Calculated properties

Formula, Symmetry, System, Method, Volume [Å³ per atom], observed
Pd3In, Pm-3m, -, HSE06, 16.0, -
Ni2B, I4/mcm, at 1.5 GPa, r2SCAN, 8.5, Ni2B (I4/mcm) at ambient pressure: volume 8.82 Å³/atom (diffraction)
RuTi2Zr2, No. 166, -, SCAN+rVV10, 18.2, -
Al2InBN4, No. 111, at 7.5 GPa, PBEsol, 9.9, -
ZnRb2F6, No. 225, -, HISS, 17.3, -
NiO, R-3m, -, r2SCAN, 9.0, NiO (Fm-3m): volume 9.12 Å³/atom (diffraction)
NbO, No. 166, -, SOGGA, 10.5, NbO (Pm-3m): volume 12.44 Å³/atom (diffraction)
RuCoSrGe2, No. 119, -, HISS, 18.2, -